Simulation summary

FeAuF₆ [R3̄], -0.8% (101̄0) biaxial strain by DFT (r2SCAN) → largest atomic spin magnetic moment 3.993 μB, strain energy per atom 0.337 meV/atom, mean in-plane stress σ_∥ (positive = tensile) -0.498 GPa
LaSc₅O₉ [Cm] by TASK → calculated E_g (direct) 4.609 eV
AlGa3S4 [C2] by DFT (LDA) → heat of formation -0.72 eV atom⁻¹
Cs₂InCl₅ [I4mm] by PET-OMAD-S (machine-learned potential) (remark: without LO-TO splitting) → highest optical phonon frequency at Γ 313 cm-1
SrCuGe [P63/mmc] by BEEF-vdW → min. optical phonon freq. at Γ (imag. as negative) 66.63 cm-1
3R-ZIS, +1.5% (0001) biaxial strain by PET-OMAD-S+D3(BJ) (machine-learned potential) → min. optical phonon freq. at Γ (imag. as negative) 32.93 cm-1
NiCuAg2 [C2/m] by DFT-PBEsol → D(E) averaged from about 0.4 eV below to about 0.4 eV above E_F 0.683 states/eV per atom, electron spin polarization in an energy window around E_F -18.72 %, highest phonon frequency at q = 0 for the cell used in the calculation 254.0 cm-1, largest atomic spin magnetic moment 0.223 μB, ΔH_mix relative to NiCu₃ (R3̄m) and NiAg₃ (R3̄m) 94.08 meV/atom
Na2GeMoN4 [I-4], -1.6% uniaxial strain along [001] by DFT-PBEsol → static k value 13.4
BaMgPt₂In [F222] by DFT-PBEsol → D(E) averaged from about 0.4 eV below to about 0.4 eV above E_F 0.479 states/eV per atom
BaSrN₆Cl₂ [Pm] by SevenNet-0 (machine-learned potential) → volume 19.2 Å3/atom
CdHe₂SnF₆ [Fm3̄m] by DFT-PBEsol (remark: without LO-TO splitting) → highest optical phonon frequency at Γ 616 cm-1
alpha-stannous oxide, uniaxial strain ε = -1% along [110] by optB88-vdW → strain energy per atom 0.926 meV/atom, uniaxial stress σ (positive in tension) -1.542 GPa
Zn₃Al [C2/m], -2% (010) biaxial strain by HISS (remark: doubtful: the k-mesh, or the interpolation on it, may be too coarse) → strain energy per atom 2.028 meV/atom, mean in-plane stress σ_∥ (positive = tensile) -1.076 GPa
TaNb3Mo3Al [R3] by SCAN → calculated band-gap energy 0.00 eV
silver aluminium selenide (AgAlSe₂) [P4̄m2] by r2SCAN+D3(BJ)-ATM → volume 24.3 Å3/atom [observed: AgAlSe2 (I-42d): volume 23.83 Å³/atom (diffraction)]
VTa₃ [P4/mmm], at the lattice parameters of VW₃ by vdW-DF3-opt2 → D(E) averaged from about 0.2 eV below to about 0.2 eV above E_F 1.395 states/eV per atom, avg. Fermi velocity v_F 4.798 10⁵ m/s
MgLaY [I4mm] by DFT (r2SCAN) → ρ_0λ along c 42.50 10⁻¹⁶ Ω m²
Nb2Ga [I4/mmm] by PET-OMat-S (machine-learned potential) → volume 17.4 Å3/atom
Au₃Ag [Cmmm] by WC → D(E) averaged from about 0.4 eV below to about 0.4 eV above E_F 0.302 states/eV per atom
HgPb₃STe₃ [R3m] by r2SCAN+rVV10 → volume 39.6 Å3/atom
ZrNbMoP₃ [R3] by r2SCAN+SOC → heat of formation -1.04 eV atom⁻¹
MoFe₂ScN [P4/mmm], at the lattice parameters of MoFe₂GaN by DFT-PBEsol → total magnetic moment per atom 0.10 μ_B/atom
chalcopyrite cadmium tin arsenide, +3% uniaxial deformation along [110], cell otherwise fixed by DFT (r2SCAN) → avg. NN distance r_NN 2.649 Å, shortest As–X distance (X in the first shell) 2.639 Å, maximum first-shell As–neighbour separation r_max 2.703 Å
PtCu₃ [C2/m] by MACE-MPA-0 (machine-learned potential) → heat of formation -0.11 eV atom⁻¹ [observed: PtCu3 (Pm-3m): formation enthalpy -43.2 kJ/mol, or -0.112 eV per atom]
shcherbinaite (vanadium(V) oxide), -1.5% (100) biaxial strain by DFT (r2SCAN) → maximum first-shell V–neighbour separation r_max 1.999 Å, ε_zz (z normal to the (100) plane) 0.911 %
indium (In) [Im3̄m] by DFT (LDA) → volume 25.3 Å3/atom [observed: In (I4/mmm): volume 26.02 Å³/atom (diffraction)]
MgO [R3m] by DFT (r2SCAN) → cell length a 3.247 Å, unit-cell parameter c 31.18 Å, calculated density 2.821 g/cm³, avg. NN distance r_NN 1.973 Å [observed: MgO (periclase, Fm-3m): density 3.6 g/cm³ (298 K)]
MoPd3 [Pmmn] by DFT-PBEsol → heat of formation -0.10 eV atom⁻¹
Na₄AuBr₂Cl [P2/m] by DFT (r2SCAN) (remark: without LO-TO splitting) → highest optical phonon frequency at Γ 213 cm-1
MgZnMo2N4 [P-3m1] by PBEsol+DMFT → maximum dynamically screened moment of a d shell in the paramagnetic state 0.000 μB, largest unscreened (instantaneous) d-shell local moment 1.655 μB
TiSiC₂ [P3m1] by PET-MAD-S 1.6 (machine-learned potential) → min. optical phonon freq. at Γ (imag. as negative) 235.9 cm-1
LaScAuSi₂ [I4̄m2] by PET-MAD-S 1.6 (machine-learned potential) → heat of formation -0.84 eV atom⁻¹